At the SCAN level, AsSe (P2_1/c) shows a me* of 0.61 m_e.
At the rMS-RPBEl level, Mo3Pt3Co2 (Pmm2) (applied [001]–[100] shear of +4.5%) shows a calculated E_gap of 0.00 eV.
At the SevenNet-l3i5+D3(BJ) (machine-learned potential) level, C3H5AuIN (P2_1/m) (remark: doubtful: it relaxed to a cell whose proportions differ from the given one's by over 8%) shows a formation energy per atom of -0.09 eV/atom.
According to MACE-MPA-0 (machine-learned potential), MgFe2Pd9 (I4/mmm) (I4/mmm ordering, 67% unlike pairs) has a Voigt–Reuss–Hill shear modulus of 63.93 GPa, a VRH-averaged elastic modulus E of 167.9 GPa, a maximum zone-centre vibrational frequency of the computational cell of 257.2 cm^-1, a relative energy vs. P4/mmm ordering of 5.100 meV per atom, a Poisson's ratio (Voigt–Reuss–Hill average) of 0.313 and an isotropic aggregate VP of 4.849 km/s.
According to r²SCAN+D3(BJ), NbTe3 (P2_1/m) has a volume per atom of 27.2 Å³ per atom.
According to r²SCAN+rVV10, tetragonal urea (CH4N2O) (at 2 GPa) has a calculated smallest valence-to-conduction band gap at the same k-point of 5.629 eV. When CH4N2O (P-421m) at ambient pressure is measured, the optical gap is 6.18 eV (optical data).
At the DFT-r2SCAN level, hexagonal ZnTe (P6_3mc) (-2.4% equibiaxial strain in (10-10)) shows a volume per atom of 27.7 Å³ per atom. Experimentally, unstrained ZnTe (P63mc) has a volume of 27.59 Å³/atom (diffraction).
According to MS2, paraelectric BaAl2O4 (+2.4% uniaxial strain parallel to [0001]) has a volume per atom of 15.0 Å³ per atom. Experimentally, unstrained BaAl2O4 (P6322) has a volume of 14.88 Å³/atom (diffraction).
At the PET-MAD-S 1.6 (machine-learned potential) level, Ti3MoAl2 (Cmmm) shows a formation energy per atom of -0.39 eV/atom.
At the DFT-HSE06 level, ordered Cs0.5Rb0.5LaO2 (P-6m2) (-3% uniaxial strain parallel to [1-100]) shows an a-axis lattice constant of 3.667 Å, a unit-cell parameter c of 13.52 Å, a calculated density of 5.786 g/cm³, a mean nearest-neighbour distance of 2.572 Å, a shortest O–neighbor distance in the first coordination shell of 2.422 Å and a first-shell O bond distance (max.) of 2.467 Å.
At the PET-OMat-S (machine-learned potential) level, Fe4Co8Ga3Si (Pm-3m) shows a volume per atom of 11.6 Å³ per atom.
According to DFT-r2SCAN, NaInSb (P1) has a formation energy per atom of -0.39 eV/atom.
According to MACE-MPA-0 (machine-learned potential), Pb2Cd2SnSe5 (C2/m) has a minimum optical phonon frequency ω_min at the Γ point (imaginary modes negative) of 22.61 cm^-1.
According to r²SCAN+D4+SOC, C13H10N4Te5 (C2) (+0.75% biaxial strain in the (010) plane) has a harmonic average of the effective mass of holes over crystal directions of 1.296 m_e.
At the SevenNet-l3i5 (machine-learned potential) level, ordered In0.6Ga0.4Sb (I-4m2) (applied [110]–[001] shear of +4.5%) shows an E_strain of 3.596 meV per atom and a shearing stress (τ) of 0.758 GPa.
According to DFT-HSE06, Ba3Ti2O7 (Imm2) (-1% equibiaxial strain in (010)) has a calculated smallest valence-to-conduction band gap at the same k-point of 3.524 eV.
According to PBEsol+D3(BJ), ordered InTe0.25Se0.5S0.25 (P3m1) (remark: doubtful: it includes the strain energy of another functional's geometry) has a formation energy per atom of -0.41 eV/atom.
According to mBEEF, MgAu2Ga (Fm-3m) (+2.4% biaxial strain in the (001) plane) has a volume per atom of 16.3 Å³ per atom. Experiment gives unstrained MgAu2Ga (P63/mmc) a volume of 17.91 Å³/atom (297 K, diffraction).
According to DFT-HSE06, Mg4HgPbSe4Te2 (Cm) (-3% biaxial strain in the (010) plane) has a first-shell Te bond distance (max.) of 3.122 Å and a strain along the (010) plane normal of 3.741 %.
At the DFT (LDA) level, Na3AlF6 (I4/mmm) (at 20 GPa) (remark: doubtful) shows a harmonic average of the effective mass of holes over crystal directions of 4.553 m_e.
At the PET-OMat-S (machine-learned potential) level, W2RuPt (P4/mmm) shows a Voigt–Reuss–Hill shear modulus of 157.0 GPa, a VRH-averaged elastic modulus E of 399.2 GPa, an elastic constant C11 of 414.4 GPa, an elastic constant C12 of 261.0 GPa, an elastic constant C13 of 194.5 GPa and an elastic constant C33 of 494.2 GPa.
At the PET-OMat-S (machine-learned potential) level, Ir4Pt5 (I4/mmm) shows a minimum optical phonon frequency ω_min at the Γ point (imaginary modes negative) of 93.51 cm^-1.
According to r²SCAN+D3(BJ), Sn2S3Te (P3m1) has an average DOS within approximately ±0.2 eV of the Fermi level of 0.209 states/eV per atom, a Voigt–Reuss–Hill shear modulus of 15.32 GPa, a VRH-averaged elastic modulus E of 39.58 GPa, an elastic constant C11 of 92.21 GPa, an elastic constant C12 of 39.88 GPa and an elastic constant C13 of 13.31 GPa.
At the r²SCAN+D3(BJ) level, C10H2I2O2S2 (P21/c) (at 1.5 GPa) shows an a-axis lattice constant of 3.923 Å, a b lattice parameter of 6.598 Å, a unit-cell parameter c of 20.73 Å, a calculated density of 2.961 g/cm³, a mean nearest-neighbour distance of 1.393 Å and a shortest O–neighbor distance in the first coordination shell of 1.227 Å. In the lab, C10H2I2O2S2 (P21/c) shows a = 4.168, b = 6.676 Å (single crystal, 93.1 K, single-crystal X-ray diffraction, on the paper's own axes).
According to r²SCAN+D3(BJ), C38H22 (P2_1/c) (at 2 GPa) (remark: doubtful: two programs disagree under rVV10) has a harmonic average of the effective mass of holes over crystal directions of 2.360 m_e.
At the DFT-PBEsol level, Co2WGe2 (I4/mmm) shows a K0 of 215 GPa.
At the r²SCAN-L level, Mg3TiRh4 (P4/mmm) (ε = +3.6% along [001], all other strain components zero) shows a calculated E_gap of 0.00 eV.
At the DFT-r2SCAN level, tetragonal LaVO4 (I4_1/amd) (-2% uniaxial strain parallel to [100]) shows a unit-cell parameter c of 6.584 Å, a calculated density of 4.684 g/cm³, a mean nearest-neighbour distance of 1.830 Å, a shortest O–neighbor distance in the first coordination shell of 1.712 Å, a first-shell O bond distance (max.) of 1.715 Å and an average lateral strain of 0.359 %. Measurements on unstrained LaVO4 (I41/amd) find a = 7.457, c = 6.548 Å (powder).
At the HISS level, Gd4PtHg2Ga (Pmmm) (-2.25% uniaxial strain parallel to [010]) shows a net magnetic moment μ of 3.66 μB/atom.
According to MACE-MPA-0 (machine-learned potential), Ga3In4As4Sb3 (R3m) (-2% biaxial strain in the (0001) plane) has an E_strain of 7.799 meV per atom and a mean in-plane stress (negative in compression) of -2.153 GPa.
At the DFT-PBEsol level, Tl4Sb3PS4 (Cm) shows an average DOS within approximately ±0.4 eV of the Fermi level of 0.202 states/eV per atom.
According to DFT (LDA), In2AlP2Sb (P-3m1) (remark: doubtful: it includes the strain energy of another functional's geometry) has a formation energy per atom of -0.11 eV/atom.